Calculated properties

Task: estimate the r²SCAN result for the (010) surface of Au2O3 (Fdd2) (6.4 Å film).
Answer: electron affinity 6.36 eV

Q: What does GGA-PBEsol give for YScTa2O8 (P1)?
A: The mean distance from Sc to its 7 nearest neighbours is 2.192 Å.

Task: estimate the GGA-PBEsol result for the (110) surface plane of LuReNiAl (F-43m) (4.4 Å thin film).
Answer: surface energy 1.28 J/m2

Task: estimate the GGA-PBEsol result for the (0001) surface plane of A-type Y₂O₃ (P-3m1) (5.8 Å thin film).
Answer: ionization energy 6.40 eV

Q: What does GGA-PBE give for PtCoCu₆ (P4/mmm)?
A: The lattice constant a is 3.689 Å, the lattice constant c is 7.272 Å, the density is 10.66 g/cm³, the mean distance to the nearest neighbour is 2.557 Å and the mean distance from Cu to its 12 nearest neighbours is 2.596 Å.

Task: estimate the HSE result for Cd₂Zn₂Te₃Se (Fmm2) (remark: doubtful: it includes the strain energy of another functional's geometry).
Answer: energy of mixing from CdZnTe2 and CdZnSe2 in the P-4m2 structure 9.499 meV/atom

Q: What does LDA give for GeSe₂ (Fdd2)?
A: The formation energy is -0.19 eV/atom.
Experiment gives GeSe2 (phase not stated) a formation enthalpy of -93.2 kJ/mol (single crystal, 298.15 K, mean of two discrepant calorimetric methods, uncertainty 12 kJ/mol, fluorine combustion).

Q: What does GGA-PBEsol give for the (11-20) surface plane of Cd₂ZnSTe₂ (P3m1) (4.3 Å thin film)?
A: The electron affinity is 3.44 eV.

Task: estimate the r²SCAN result for the point defect Sb_Pb (site 1 of 3) in ordered PbS₀.₂Se₀.₈ (C2/m) (1/15 substitution).
Answer: substitution energy 1.79 eV

Q: What does GGA-PBE give for RhCo (P6₃/mmc)?
A: The formation energy is 0.07 eV/atom.

Task: estimate the LDA result for Se substituting for Cl (next to 1 Mg and 2 Zn) in a sheet of Mg2ZnCl6 (1 in 18).
Answer: net spin moment of the cell 1 μB and largest spin moment on one atom 0.701 μB

Task: estimate the r²SCAN result for 3C-GeC.
Answer: bulk modulus 195 GPa

Task: estimate the GGA-PBEsol result for a neutral N vacancy in Mg2SnSiN4 (I-4) (32-atom cell) (remark: doubtful: the moment doesn't fit the electron count, so bands are partly filled on this k-mesh).
Answer: net spin moment of the cell 0.857 μB and largest spin moment on one atom 0.115 μB

Q: What does r²SCAN give for Ge₃SSeTe (P3m1)?
A: The computed widest gap near the Fermi level is 0.480 eV and the computed gap between filled and empty levels is 0.480 eV.

Q: What does GGA-PBEsol give for the neutral point defect V_P (next to 1 Al, 1 Ga and 2 In) in InGaAlP₃ (Cm) (biaxial ε∥ = +1.6%, (100) plane in the ordered lattice's basis, cell size 36 atoms, μi at pure-element values)?
A: The formation energy is 3.00 eV.

Task: estimate the PBE+D3 result for a freestanding sheet of CaMg₂I₆ (C2/m) (1 ML).
Answer: electron affinity 2.77 eV

Task: estimate the r²SCAN result for the neutral point defect Nb_Na in NaLiNb₂O₆ (R3) (periodic cell with 40 atoms).
Answer: mean outward shift of the defect site's first shell of neighbours -0.183 Å and largest shift of a host atom 0.382 Å

Task: estimate the GGA-PBE result for the neutral point defect V_Ge (site 4 of 5) in ordered Sn₀.₃₇₅Ge₀.₆₂₅ (R3m) (in the germanium-rich limit, using a cell of 32 atoms) (remark: doubtful: it includes the strain energy of another functional's geometry).
Answer: formation energy 1.19 eV

Task: estimate the GFN1-xTB (tight binding) result for Ga2Al3InP4As2 (Cm).
Answer: volume 22.5 Å³/atom

Task: estimate the GGA-PBEsol result for the (010) surface plane of Zr₂Ti₂VN₅ (Imm2) (6.5 Å thin film).
Answer: net magnetic moment 0.00 μB/atom

Task: estimate the PBEsol+D3 result for the neutral point defect V_In in NaSrIn₃P₄ (P-43m) (periodic cell with 36 atoms).
Answer: net spin moment of the cell 2.934 μB and largest spin moment on one atom 0.418 μB

Task: estimate the optB88-vdW result for Sc substituting for Y in C14 YOs2 (P63/mmc) (8.33% Sc).
Answer: density of states within about 0.4 eV of the Fermi level 0.929 states/eV per atom

Task: estimate the PBE+D3(BJ) result for Janus SnSSe (P3m1).
Answer: volume 23.9 Å³/atom

Q: What does GGA-PBEsol give for the (110) surface plane of face-centered cubic Co (7.5 Å thin film) (remark: doubtful: it includes the strain energy of another functional's geometry)?
A: The surface energy is 2.86 J/m2.
Measurements on Co (Fm-3m) find a mean surface energy of 1.95 J/m² (solid at melting point).

Task: estimate the LDA result for a sheet of ScHO2 (Cmc21) (2 layers).
Answer: electron affinity 1.32 eV

Q: What does GGA-PBEsol give for the (001) surface plane of cristobalite-type GeO₂ (P4₁2₁2) (9.1 Å thin film)?
A: The electron affinity is 6.07 eV.

Q: What does GGA-PBEsol give for a freestanding sheet of NbWS₄?
A: The work function is 5.99 eV.

Q: What does HSE give for Sn4S5Se3 (R3m)?
A: The computed widest gap near the Fermi level is 1.437 eV and the computed gap between filled and empty levels is 1.437 eV.
Experimentally, SnS1.25Se0.75 (alloy, P-3m1) has an optical gap of 1.71 eV (300 K, piezoreflectance).

Task: estimate the PET-OMAD-S (machine-learned potential) result for RuNiGe₄ (R-3m).
Answer: volume 15.8 Å³/atom

Q: What does PET-OMAD-S (machine-learned potential) give for the neutral point defect V_Se in Pb₃SSe₂ (Immm) (30-atom supercell, referenced to the pure elements)?
A: The formation energy is 2.20 eV.

Task: estimate the MACE-MPA-0 (machine-learned potential) result for a neutral C interstitial in CuAlCr4S8 (F-43m) (28-atom cell, from the pure elements).
Answer: formation energy 3.34 eV

Task: estimate the PET-MAD-S 1.6+D3(BJ) (machine-learned potential) result for the (110) surface plane of rocksalt KCl (11.3 Å thin film).
Answer: surface energy 0.39 J/m2
In the lab, KCl (Fm-3m) shows a surface energy of 0.11 J/m² (298 K).